Task: estimate the DFT (r2SCAN) result for GaMo$_{3}$C$_{2}$ [R$\bar{3}$m, #166].
Answer: calculated energy gap 0.00 eV

Q: What does r²SCAN+rVV10 give for Co$_{2}$Mn$_{3}$SiO$_{12}$H$_{2}$ [Pm, #6]?
A: The calculated energy gap is 0.91 eV.

In the lab, GaAgS2 (I-42d) shows a band gap of 2.62 eV (298 K).
Q: What does DFT (r2SCAN) give for GaAgS$_{2}$ [P2$_{1}$/c, #14]?
A: The calculated energy gap is 1.44 eV.

Q: What does r²SCAN+rVV10 give for Ga$_{2}$GeSb [R3m, #160]?
A: The calculated energy gap is 0.00 eV.

Q: What does hybrid DFT (HSE06) give for BiAuBa$_{2}$ [Fm$\bar{3}$m, #225]?
A: The calculated energy gap is 0.75 eV.

Q: What does r²SCAN+rVV10 give for Br$_{3}$F$_{5}$ [Cm, #8]?
A: The calculated energy gap is 1.87 eV.

Measurements on VLaO4 (monoclinic monazite, P21/c) find a band gap of 3.5 eV (powder).
Q: What does r²SCANh give for monazite-type VLaO$_{4}$ (treated as non-magnetic)?
A: The calculated energy gap is 4.91 eV.

Task: estimate the hybrid DFT (HSE06) result for K2ZrCl3F3 [P-3].
Answer: calculated energy gap 6.06 eV

Q: What does an optimally tuned hybrid with spin-orbit coupling give for TaScLuLiO$_{6}$ [Pc, #7]?
A: The calculated energy gap is 6.52 eV.

Measurements on Al2Sr2SiO7 (tetragonal, P-421m) find an optical gap of 5.72 eV (powder, host absorption edge, undoped, diffuse reflectance).
Task: estimate the hybrid DFT (HSE06) result for Al$_{2}$Sr$_{2}$SiO$_{7}$ [P2$_{1}$, #4].
Answer: calculated energy gap 5.98 eV

When Fe2O3 (α) is measured, the band gap is 2.2 eV (n-type).
Task: estimate the r²SCAN+U+rVV10 result for Rh2O3(II)-type Fe$_{2}$O$_{3}$.
Answer: calculated energy gap 2.12 eV

Task: estimate the r²SCAN+U result for Mg3Mo2O6 [C2/m].
Answer: calculated energy gap 4.15 eV

Q: What does DFT (r2SCAN) give for Ir$_{2}$Ba$_{3}$O$_{9}$ [R$\bar{3}$m, #166]?
A: The calculated energy gap is 0.79 eV.

Task: estimate the DFT (r2SCAN) result for MgNiAl5 [P2/m].
Answer: calculated energy gap 0.00 eV

Task: estimate the hybrid DFT (HSE06) result for ScMn$_{2}$BiSrO$_{3}$ [I4mm, #107].
Answer: calculated energy gap 1.93 eV

Task: estimate the DFT (r2SCAN) result for Ag$_{2}$Zr$_{3}$B$_{4}$ [R$\bar{3}$m, #166].
Answer: calculated energy gap 0.00 eV